First-principles data

compound  symmetry  system  method  remark  highest Γ-point phonon frequency [cm⁻¹]  experiment
2H-WSe₂  -  uniaxially strained by -3.6% along [0001]  optB88-vdW  without LO-TO splitting  298  unstrained WSe2 (P63/mmc): highest zone-centre phonon 310 cm⁻¹ (resonant Raman scattering)
zinc-blende CdSe  -  P = 8 GPa  r2SCAN  without LO-TO splitting  201  CdSe (zincblende, F-43m) at ambient pressure: zone-centre TO phonon 169 cm⁻¹ (300 K)
ZrNCl  -  sheet, +1.2% biaxial strain in its plane  PBEsol  without LO-TO splitting  620  -
4H-SiC  -  P = 5 GPa  PBE  without LO-TO splitting  916  SiC (3-layer polytype, F-43m) at ambient pressure: highest zone-centre phonon 795 cm⁻¹ (Raman)
HgTe  F4̄3m  uniaxially strained by +1.6% along [110]  MACE-MPA-0 (machine-learned potential)  without LO-TO splitting  97  HgTe (zinc blende, F-43m): highest zone-centre phonon 116 cm⁻¹ (film, 1.5 K, resonant Raman scattering)
Mo3S4Se2  -  sheet, -0.5% biaxial strain in its plane  GFN1-xTB (tight binding)  without LO-TO splitting  392  -
Cs₂HF  R3̄m  +2.4% [0001] uniaxial strain, lateral dimensions fixed  PET-OMAD-S+D3(BJ) (machine-learned potential)  without LO-TO splitting  618  -
HgZnTe2  R3m  -  PBE  without LO-TO splitting  162  -
CdS  P63mc  on the lattice of CdSe  PBEsol  without LO-TO splitting  244  CdS (F-43m): highest zone-centre phonon 246 cm⁻¹ (film, 4.1 nm, 100 K, in situ resonant Raman)
CuPt-ordered Ga2PAs  R3m  -  r²SCAN+D4  without LO-TO splitting  362  -
Al3PAs2  I-4m2  -  PBEsol  without LO-TO splitting  423  -
Ba₂AlNbO₆  P4/mmm  -  PBE  without LO-TO splitting  642  -
MoSeTe  -  two-dimensional (2D) nanosheet, +1.5% equibiaxial in-plane strain  Stillinger-Weber (force field)  without LO-TO splitting  379  -
CdSrHg₂  Fm3̄m  -  PBEsol  without LO-TO splitting  126  -
stannite Cu2HgGeS4  I-42m  +1.5% biaxial strain in the (001) plane  SevenNet-0+D3(BJ) (machine-learned potential)  without LO-TO splitting  348  -
NiCuSn₈  C222  -  SevenNet-l3i5 (machine-learned potential)  without LO-TO splitting  134  -
GeSi₃  P4̄m2  -3% (100) biaxial strain  PBEsol  without LO-TO splitting  511  Si0.75Ge0.25 (diamond-type random alloy, Fd-3m): highest zone-centre phonon 502 cm⁻¹ (film, 300 K, Raman scattering)
Janus SnSSe  -  uniaxially strained by +2.4% along [112̄0]  PBE+D3(BJ)  without LO-TO splitting  300  -
InTaO3  R32  -  PBE  without LO-TO splitting  781  -
GaAlNP  P3m1  -  LDA  without LO-TO splitting  556  -
AgTlSe₂  R3̄m  -  PET-OMat-S (machine-learned potential)  without LO-TO splitting  114  -
LaFeSi  P4/nmm  uniaxially strained by -3% along [001]  PBEsol  without LO-TO splitting  384  -
GeWO₅  I4mm  -  PBE  without LO-TO splitting  1022  -
C15 ZrV₂  Fd3̄m  +2.4% (001) biaxial strain  r2SCAN  without LO-TO splitting  222  -